DFT results

According to rVV10, trigonal CV$_2$ (space group P$\bar{3}$m1) (-2.4% uniaxial strain along [11-20]) has a computed band gap of 0.00 eV. In experiments on unstrained VC0.5 (alloy, orthorhombic, Pbcn), the band gap is 0 eV (a metal, no gap).

At the GGA-PBEsol level, Cs2K3NaH4Cl2 (space group C2) shows a computed band gap of 2.37 eV.

At the HSE level, monoclinic Mg$_3$Nb$_2$O$_8$ (space group C2/m) shows a computed band gap of 6.08 eV.

At the r²SCAN+rVV10 level, β-Si3N4 (space group P63/m) shows a computed band gap of 4.97 eV. Experiment gives Si3N4 (amorphous) a band gap of 5.0 eV (approximate value).

At the GGA-PBEsol level, IrPtAl2 (space group Pmmm) shows a computed band gap of 0.00 eV.

According to HSE, tetragonal ordered PbS$_{0.75}$Se$_{0.25}$ (space group I4/mmm) has a computed band gap of 0.77 eV.

According to AM05, cubic ordered Zn$_{0.25}$Cd$_{0.75}$O (space group P$\bar{4}$3m) has a computed band gap of 0.00 eV. Experimentally, Zn0.25Cd0.75O (alloy, Fm-3m) has an optical gap of 2.8 eV.

At the HSE level, rocksalt zirconium monophosphide shows a computed band gap of 0.00 eV.

At the HSE level, RhAsS (space group P213) shows a computed band gap of 1.92 eV. Experimentally, RhAsS (phase not stated) has a band gap of 1.2 eV.

At the HSE level, cubic CaMgGe (space group F$\bar{4}$3m) (on the lattice of CaMgSi) shows a computed band gap of 1.09 eV.

According to PBE0-1/3, trigonal Al$_6$As$_5$Sb (space group P3m1) (+1.5% biaxial strain in the (0001) plane) has a computed band gap of 2.45 eV.

At the AM05 level, cubic Ca$_3$AlN (space group Pm$\bar{3}$m) (on the lattice of Ca3GaN) shows a computed band gap of 0.00 eV.

At the HSE12 level, β-bismuth tetratitanate (-1% uniaxial strain along [010]) shows a computed band gap of 4.04 eV. When unstrained Bi2Ti4O11 (monoclinic, C2/c) is measured, the optical gap is 3.24 eV (powder, UV-Vis diffuse reflectance).

According to r²SCAN, HfSn2O6 (space group P-31m) (-1.2% uniaxial strain along [0001]) has a computed band gap of 3.65 eV.

At the r²SCAN level, trigonal AlGeP (space group P3m1) shows a computed band gap of 1.01 eV.

According to TM, zincblende zinc selenide (space group F$\bar{4}$3m) (+2% biaxial strain in the (110) plane) has a computed band gap of 1.35 eV. In experiments on unstrained ZnSe (F-43m), the band gap is 2.7 eV (bulk).

According to r²SCAN, tetragonal MgAg$_2$HfTe$_4$ (space group I$\bar{4}$2m) has a computed band gap of 1.43 eV.

At the SCAN0 level, K4SiCN4 (space group C2/m) shows a computed band gap of 3.30 eV.

At the HSE level, monoclinic InGaAlN$_3$ (space group Cm) shows a computed band gap of 2.47 eV.

According to HSE, triclinic BeGa$_2$Te$_3$Se (space group P1) has a computed band gap of 1.71 eV.

At the DSH+SOC level, rhombohedral strontium iodide (SrI$_2$) (space group R$\bar{3}$m) shows a computed band gap of 5.88 eV.

At the rev-vdW-DF2 level, trigonal CsKHfF$_6$ (space group P312) shows a computed band gap of 6.60 eV.

According to r²SCAN+D3(BJ)-ATM, C15 TaV$_2$ (-1.6% biaxial strain in the (111) plane) has a computed band gap of 0.00 eV. As measured, unstrained TaV2 (C-15, Fd-3m) has a band gap of 0 eV (a metal, no gap).

According to rVV10, triclinic AuGaTe$_2$ (space group P1) (-0.5% biaxial strain in the (001) plane) (remark: doubtful: the gap is so narrow that the bands may be crossed or inverted) has a computed band gap of 0.06 eV.